Within optB88-vdW, Hg2PH [R3m] is found to have an average DOS within approximately ±0.2 eV of the Fermi level of 0.326 states/eV per atom and an average band velocity magnitude at E_F of 5.047 10⁵ m/s.
Within DFT (PBEsol), Mn2IrCo [C2/m] (remark: not the ground state) is found to have a net spin moment of 0.22 μB/atom.
As measured, MgZn3O4 (alloy, P63mc) has a band gap of 3.83 eV (film, optical absorption). Within HSE06@PBE, MgZn3O4 [P3m1] is found to have a calculated direct band gap of 2.988 eV.
Within PBEsol+D3(BJ), CsLiSnN2 [P-4m2] is found to have an average volume per atom of 18.4 Å³/atom.
Within DFT (PBE), Re2S3Se [Pm] (using the W2S3Se cell parameters) is found to have an average DOS within approximately ±0.4 eV of the Fermi level of 0.395 states/eV per atom.
Experiment gives SiC (P63mc) an electronic permittivity of 6.51 (in the basal plane, long-wavelength limit of Cauchy fit to measured indices). Within PBE+D3(BJ), 2H-SiC [P63mc] is found to have an average electronic part of the relative permittivity of 7.075.
Within DFT (PBEsol), MgCd4Se5 [I-4m2] (-1% uniaxial deformation along [110]) is found to have a strain energy E_s of 0.240 meV atom⁻¹ and a σ_uniaxial (tensile > 0) of -0.243 GPa.
Within DFT (PBEsol), YScInN3 [P3m1] is found to have a formation energy of -1.24 eV atom⁻¹.
Within DFT (PBE), wurtzite InSb (+2% isotropic strain within the (10-10) plane) is found to have a strain energy E_s of 6.251 meV atom⁻¹ and a direction-averaged in-plane stress σ_ip (positive for tension) of 1.369 GPa.
Rh3FeO6 [Cmmm] was studied in r2SCAN meta-GGA, where its net spin moment equals 0.44 μB/atom.
In3N2As [P3m1] was studied in SevenNet-l3i5 (machine-learned potential), where its incompressibility equals 89 GPa.
Experiment gives Ni2In3 (P-3m1) a = 4.387, c = 5.295 Å (δ', D5_13). Ni2In3 [P-3m1] was studied in DFT (PBE), where its cell parameter a equals 4.432 Å, its unit-cell edge length c equals 5.369 Å, its D_calc equals 8.398 g cm⁻³, its mean nearest-neighbour (NN) spacing equals 2.659 Å, its distance from nickel to the closest atom in its first coordination shell equals 2.657 Å and its largest Ni–ligand distance in the first coordination shell equals 2.972 Å.